Simulation summary

LiZrIrSn (F-43m) by mBEEF => volume 16 Å^3/atom
TiSiC2 (R3m), at 4.5 GPa by r²SCAN-L => volume 11 Å^3/atom
Ir4Sb4Se3S (R3) by PET-OMAD-S (machine-learned potential) => volume 19 Å^3/atom
BaSr2ZnSi2O8 (P-3m1) by TM => volume 13 Å^3/atom
zinc-blende HgS, +1% biaxial strain parallel to (001) by DFT-PBEsol => volume 26 Å^3/atom [measured: unstrained HgS (F-43m): volume = 25.05 Å³/atom (diffraction)]
Sr<sub>2</sub>LaFe<sub>3</sub>O<sub>9</sub> (P-3m1) by DFT-r2SCAN => volume 11 Å^3/atom
ordered ZnS<sub>0.4</sub>Te<sub>0.6</sub> (Imm2) by PET-OMat-S+D3(BJ) (machine-learned potential) => volume 24 Å^3/atom
Sc2Se3 (Immm) by DFT-PBEsol => volume 24 Å^3/atom
ordered GaSe<sub>0.5</sub>S<sub>0.5</sub> (P3m1), +1.5% strain applied along the [1-100] axis by r²SCAN+D3(BJ) => volume 23 Å^3/atom
Ti<sub>4</sub>Ru (I4/m) by DFT-PBEsol => volume 16 Å^3/atom
ScRuGa (Imma) by DFT-PBEsol => volume 16 Å^3/atom
CuGeF<sub>6</sub> (P-1), -0.5% biaxial strain parallel to (001) by DFT-HSE06 => volume 12 Å^3/atom
ordered Sn<sub>0.5</sub>Ge<sub>0.5</sub>O (P4mm) by r²SCAN+rVV10 => volume 15 Å^3/atom
VFeSb (P6<sub>3</sub>/mmc) by DFT-PBEsol => volume 14 Å^3/atom
Ca<sub>2</sub>PtO<sub>4</sub> (Cmmm) by rMS-RPBEl => volume 15 Å^3/atom
Ti<sub>6</sub>PtPd (Pm-3) by PET-OMAD-S (machine-learned potential) => volume 16 Å^3/atom
BaLu<sub>2</sub>S<sub>4</sub> (Fd-3m) by DFT (LDA) => volume 27 Å^3/atom [measured: BaLu2S4 (Pnma): volume = 24.44 Å³/atom (293 K, diffraction)]
ordered Hg<sub>0.25</sub>Cd<sub>0.75</sub>S<sub>0.25</sub>Te<sub>0.75</sub> (Amm2) by vdW-DF2 => volume 37 Å^3/atom
ScZnAsO (R-3m) by BLYP => volume 17 Å^3/atom
Hg<sub>2</sub>ZnSe<sub>2</sub>Te (I-4m2) by GAM => volume 32 Å^3/atom
Au<sub>7</sub>Rh (Fm-3m) by MS2 => volume 16 Å^3/atom
ordered Cs<sub>1.5</sub>K<sub>0.5</sub>AuAs<sub>0.5</sub>P<sub>0.5</sub> (Pm) by PET-MAD-S 1.6 (machine-learned potential) => volume 34 Å^3/atom
zinc-blende BeS (F-43m), -1% biaxial strain in the (111) plane by optPBE-vdW => volume 14 Å^3/atom
V2PdSi2 (Immm) by DFT-HSE06 => volume 14 Å^3/atom
ScInGaAl (Pmmm) by r²SCAN+SOC => volume 19 Å^3/atom
Sn<sub>2</sub>Ge<sub>5</sub>C (Cmm2), -0.8% biaxial strain parallel to (100) by GFN1-xTB (tight binding) => volume 22 Å^3/atom
HfMoPtS<sub>6</sub> (P3m1) by BEEF-vdW => volume 22 Å^3/atom
Cu3AgCl4 (I-42m), +1.6% biaxial strain in the (001) plane by DFT-HSE06 => volume 22 Å^3/atom
ordered Hg<sub>0.5</sub>Cd<sub>0.5</sub>Se<sub>0.25</sub>Te<sub>0.75</sub> (Amm2) by DFT-r2SCAN => volume 34 Å^3/atom
PtNiCuAl3 (P3m1), +1.2% uniaxial strain along [1-100] by DFT-r2SCAN => volume 13 Å^3/atom
K<sub>2</sub>AgSb (Cmcm), -2.25% strain applied along the [100] axis by DFT (LDA) => volume 31 Å^3/atom [measured: unstrained K2AgSb (C2221): volume = 33.97 Å³/atom (diffraction)]
CuCdAs (P6<sub>3</sub>mc) by HSEsol => volume 20 Å^3/atom